DFT results

When NaMnGeO₄ (Cmcm, no. 63) is calculated with PBE+U, the maximum spin magnetic moment on a single atom is 3.900 μB. We ran DFT-r2SCAN on MgCo₃Ge₂O₈ (P-3m1, no. 164) and found that its maximum spin magnetic moment on a single atom is 2.680 μB. When ilmenite-type manganese metagermanate (R-3, no. 148) is calculated with DFT-PBE, the maximum spin magnetic moment on a single atom is 4.413 μB. In the lab, MnGeO3 (R-3) shows an ordered moment of 4.6 μB (for Mn, at 4.2 K, by neutron diffraction, on a powder). We ran DFT (LDA) on FeAl₂F₉ (P-3m1, no. 164) (+2% (0001) biaxial strain, out-of-plane dimension fixed) and found that its maximum spin magnetic moment on a single atom is 4.315 μB. We ran RPBE+U on cobalt rhodite (Fd-3m, no. 227) and found that its maximum spin magnetic moment on a single atom is 2.740 μB. Experiment gives it an ordered moment of 3.11 μB (for Co, at 4 K, by neutron diffraction, on a powder). We ran PBE+U on CsFeZrF7 (Cmcm) and found that its maximum spin magnetic moment on a single atom is 3.800 μB. We ran DFT (LDA) on calcite-type nickel(II) carbonate (remark: not the ground state) and found that its maximum spin magnetic moment on a single atom is 1.566 μB. Experiment gives it an ordered moment of 1.9 μB (for Ni, at 4.5 K, by neutron diffraction, on a powder). When Cr₉Os₅Pt (Cmm2, no. 35) is calculated with DFT-PBE, the maximum spin magnetic moment on a single atom is 1.010 μB. When a two-dimensional structure of vanadium ditelluride (lattice parameters set to WTe₂ values) is calculated with DFT-PBE, the maximum spin magnetic moment on a single atom is 1.010 μB. We ran DFT-PBEsol on HfCrO2 (P321) (remark: doubtful) and found that its maximum spin magnetic moment on a single atom is 2.654 μB. When Mo3ReS7Se (P3m1) (+2% biaxial strain in the (0001) plane, other dimensions held) is calculated with PBE+D3(BJ), the maximum spin magnetic moment on a single atom is 0.433 μB, the strain energy is 7.914 meV atom⁻¹ and the average in-plane stress (tensile positive) is 3.932 GPa. We ran DFT-PBEsol on a two-dimensional structure of NdLaSe₆ and found that its maximum spin magnetic moment on a single atom is 2.992 μB. We ran DFT-r2SCAN on CoTiO3 (R-3) and found that its maximum spin magnetic moment on a single atom is 2.670 μB. In the lab, CoTiO3 (R-3) shows an ordered moment of 3.08 μB (ilmenite, for Co, 1.5 K, neutron powder diffraction). When Na₂Co₂B₂O₇ (P-31c, no. 163) is calculated with DFT-r2SCAN, the maximum spin magnetic moment on a single atom is 3.000 μB. When LiMnF4 (Pbcn) is calculated with DFT-r2SCAN, the maximum spin magnetic moment on a single atom is 3.780 μB. When VAu₂Cu (Fmmm, no. 69) is calculated with DFT-PBE, the maximum spin magnetic moment on a single atom is 2.350 μB. When Sr₂LaFe₄O₈ (Cmmm, no. 65) is calculated with DFT-r2SCAN, the maximum spin magnetic moment on a single atom is 3.860 μB. When chromium trifluoride (R-3c, no. 167) (magnetic moments reversed on every other (0001) plane) is calculated with DFT-PBEsol, the maximum spin magnetic moment on a single atom is 2.631 μB and the total energy with respect to the ferromagnetically initialized calculation is -7.02 meV per Cr atom. As measured, CrF3 (R-3c) has an ordered moment of 3 μB (for Cr, 4.2 K). When a two-dimensional structure of InCr₂FeO₄I₄ is calculated with r2SCAN+rVV10 (remark: not the ground state), the maximum spin magnetic moment on a single atom is 3.792 μB. We ran PBE+U on Li₄TiCrO₆ (C2, no. 5) and found that its maximum spin magnetic moment on a single atom is 2.060 μB. When Ba₂TiRuO₆ (P4/mmm, no. 123) ((001) plane strained biaxially by -1.5%) is calculated with DFT (LDA) (remark: doubtful), the maximum spin magnetic moment on a single atom is 0.000 μB. When PbFe₂TiO₆ (R3, no. 146) (lattice parameters set to BaFe₂TiO₆ values) is calculated with PBE+U, the maximum spin magnetic moment on a single atom is 4.125 μB. We ran DFT-HSE06 on CdMn₂Te₃ (P3m1, no. 156) (under uniaxial strain of +2% in the [0001] direction, other dimensions fixed) and found that its maximum spin magnetic moment on a single atom is 4.442 μB. When Ti₃TaO₈ (P2/m, no. 10) is calculated with DFT-PBE, the maximum spin magnetic moment on a single atom is 0.315 μB. We ran DFT-r2SCAN on Li₅Fe₇O₁₂ (C2, no. 5) and found that its maximum spin magnetic moment on a single atom is 4.050 μB. When BaMnSb₂ (I4/mmm, no. 139) is calculated with DFT-HSE06, the maximum spin magnetic moment on a single atom is 4.235 μB. Experimentally, it has an ordered moment of 3.95 μB (for Mn, at 4 K, by neutron diffraction, on a single crystal). We ran revPBE on MoTa₂VO₈ (Cm, no. 8) ((001) plane strained biaxially by -1%) and found that its maximum spin magnetic moment on a single atom is 1.991 μB. We ran DFT-HSE06 on Pb₂HfRuO₆ (P4/mmm, no. 123) and found that its maximum spin magnetic moment on a single atom is 1.175 μB. When ZrV₃O₈ (C2/m, no. 12) (under uniaxial strain of -3% in the [010] direction) is calculated with PBE+U, the maximum spin magnetic moment on a single atom is 1.033 μB. We ran DFT-PBE on CaMgMnO4 (Fmm2) and found that its maximum spin magnetic moment on a single atom is 2.501 μB. We ran LDA+U on chromium niobate (I-4m2, no. 119) ((001) plane strained biaxially by +3%) and found that its maximum spin magnetic moment on a single atom is 2.833 μB. We ran DFT-HSE06 on Sr₂HfRuO₆ (I4/m, no. 87) and found that its maximum spin magnetic moment on a single atom is 1.496 μB.